Simulation summary

- delta-vanadium nitride: SevenNet-l3i5 (machine-learned potential) volume 8.8 Å³ per atom [observed: volume 8.79 Å³/atom (diffraction)]
- MnCoNiAl (P4mm): RPBE density of states within about 0.2 eV of the Fermi level 0.458 states/eV per atom, spin polarisation near the Fermi level 28.32 %, largest spin moment on one atom 3.097 μB
- MnPtCo6 (P4/mmm), +3.38% shear strain between [001] and [100]: DFT-PBEsol (remark: not the ground state) largest spin moment on one atom 2.341 μB, shear stress 4.791 GPa
- Ba3Ti2ZrO9 (Cmmm, No. 65), -1.6% biaxial strain in the (001) plane: DFT (r2SCAN) volume 13.2 Å³ per atom
- WMoB (P3m1, No. 156), on the lattice of WMoC: DFT-PBEsol computed band gap 0.00 eV
- wurtzite indium nitride, +0.75% shear strain between [11-20] and [0001]: r2SCAN+D3(BJ) (remark: without LO-TO splitting) top optical phonon 581 cm⁻¹ [observed: InN (F-43m): highest zone-centre phonon 457 cm⁻¹ (film, Raman scattering)]
- SrZrPt2Ga2 (Imm2), at 0.5 GPa: DFT-PBE lattice constant a 4.121 Å, lattice constant b 8.286 Å, lattice constant c 7.251 Å, density 9.503 g/cm³, mean distance to the nearest neighbour 2.703 Å, mean distance from the Zr site to its 8 nearest neighbours 2.873 Å
- W2MoCrC4 (Pmm2, No. 25): MACE-MPA-0 (machine-learned potential) volume 9.9 Å³ per atom
- ordered W0.25Mo0.75SSe (Pm, No. 6), -3% biaxial strain in the (001) plane: PBE+D3(BJ) volume 17.7 Å³ per atom
- K2SbNbO6 (P4/mmm, No. 123), at 20 GPa: DFT-PBEsol computed band gap 1.70 eV
- Hf2ZrSnS8 (R3m): SevenNet-l3i5 (machine-learned potential) volume 21.1 Å³ per atom
- ordered Mg0.5Zn0.5SiO3 (Cm, No. 8): DFT-PBE volume 10.5 Å³ per atom
- tetragonal perovskite SRO (I4/mcm, No. 140): DFT (r2SCAN) lattice constant a 5.523 Å, lattice constant c 7.992 Å, density 6.449 g/cm³, mean distance to the nearest neighbour 2.102 Å [observed: SrRuO3 (orthorhombic perovskite, Pnma): density 6518 kg/m³]
- Al2O3 (Pnma): DFT-PBE density 4.027 g/cm³, mean distance to the nearest neighbour 1.881 Å, lattice constant a 6.972 Å, lattice constant b 2.693 Å, lattice constant c 8.955 Å, mean distance from the Al site to its 7 nearest neighbours 2.039 Å [observed: Al2O3 (corundum, R-3c): density 4 g/cm³ (298 K)]
- Ti4TaGa4Al (C2/m), +2% uniaxial strain along [001]: DFT-PBE longest distance from Ti to its first shell of neighbours 2.902 Å, mean transverse strain -0.581 %
- CuSiSb2 (P4/mmm, No. 123), at 4 GPa: DFT-PBEsol volume 18.6 Å³ per atom
- CdZnSSe (P3m1), at 4 GPa: PW91 computed band gap 0.76 eV [observed: Cd0.5Zn0.5S0.5Se0.5 (wurtzite, P63mc): band gap 2.45 eV (film, 300 K, optical transmission)]
- VNi2 (I4/mmm, No. 139): DFT-PBEsol density of states within about 0.2 eV of the Fermi level 0.771 states/eV per atom, mean Fermi velocity 2.320 10⁵ m/s
- CdFeCr4S8 (F-43m, No. 216): DFT-PBE (remark: not the ground state) net moment 1.14 μB per atom
- Li2PbNAs (P4/mmm, No. 123), +1% biaxial strain in the (001) plane: optB88-vdW (remark: without LO-TO splitting) top optical phonon 502 cm⁻¹
- TiPBr, ultrathin sheet, +3% uniaxial strain in its plane, at right angles to a shortest lattice vector, other dimensions held: optB88-vdW work function 5.50 eV
- SnS2 (I-42d), +1.2% biaxial strain in the (001) plane: DFT-PBE lowest optical phonon at the zone centre (negative if imaginary) 64.97 cm⁻¹, mean electronic relative permittivity 5.155 [observed: unstrained SnS2 (P-3m1): electronic permittivity 7.6 (in the basal plane, infrared reflectivity)]
- TiTaMo6 (P4/mmm, No. 123): SevenNet-l3i5 (machine-learned potential) lowest optical phonon at the zone centre (negative if imaginary) 109.5 cm⁻¹
- ordered W0.5Mo0.5O3 (P4/mmm, No. 123): PET-OMat-S (machine-learned potential) (remark: without LO-TO splitting) top optical phonon 910 cm⁻¹
- RbK5Br6 (C2/m, No. 12): DFT-PBEsol mean distance from the Br site to its 6 nearest neighbours 3.295 Å
- Ca2Bi (I4/mmm, No. 139): PET-MAD-S 1.6 (machine-learned potential) volume 32.9 Å³ per atom [observed: volume 30.71 Å³/atom (diffraction)]
- Pb2SbTaO6 (P4/mmm, No. 123), at 8 GPa: DFT-PBE density of states within about 0.2 eV of the Fermi level 0.202 states/eV per atom
- alpha-CsSO2F (Pnma), -2% biaxial strain in the (001) plane: PBE0@PBE computed band gap 7.00 eV
- Sb (Im-3m): DFT-PBE volume 27.2 Å³ per atom [observed: Sb (R-3m): volume 30.14 Å³/atom (diffraction)]
- NdRh3C (Pm-3m, No. 221), +1.5% biaxial strain in the (001) plane: revPBE energy relative to the unstrained cell 5.341 meV/atom, mean in-plane stress, positive in tension 3.657 GPa
- antiperovskite ZnCNi3: DFT-PBEsol lowest optical phonon at the zone centre (negative if imaginary) 148.4 cm⁻¹
- SrZnTaO4 (I4mm, No. 107): DFT (r2SCAN) density of states within about 0.2 eV of the Fermi level 0.319 states/eV per atom